First-principles data

formula; space group; case; functional; mean atomic volume [Å3/atom]; experiment
VPd2; #71; -; r2SCAN meta-GGA; 14.4; volume = 14.18 Å³/atom (diffraction)
Ce2Ni3RuAl2; P3m1; -; r2SCAN meta-GGA; 17.0; -
Hf4B2O; #166; -; r2SCAN meta-GGA; 14.1; -
Ni5O8; #166; -; r²SCAN+U; 10.2; -
ZrCrSi; #129; non-spin-polarized; DFT (PBE); 15.7; -
FePdCu; #44; -; r2SCAN meta-GGA; 13.0; -
LuThPd; #62; -; r2SCAN meta-GGA; 25.6; -
cubic aluminum antimonide; -; -; r²SCAN+rVV10; 29.2; volume = 28.86 Å³/atom (diffraction)
Rb2LiCuCl6; #164; -; r²SCAN+rVV10; 24.2; -
RaAg2S2; #141; -; r²SCAN+rVV10; 27.8; -
Sr2Sb2O2S3; #12; -; r2SCAN meta-GGA; 22.0; -
KGe; C2/c; -; r2SCAN meta-GGA; 32.5; KGe (P-43n): volume = 32.65 Å³/atom (296 K, diffraction)